Computed values

compound; space group; case; theory; volume [Å³ per atom]; expt.
EuTa2O6; P4/mmm; -1.6% biaxial strain in the (001) plane; DFT (PBE); 13.7; unstrained EuTa2O6 (Pmmm): volume 13.02 Å³/atom (diffraction)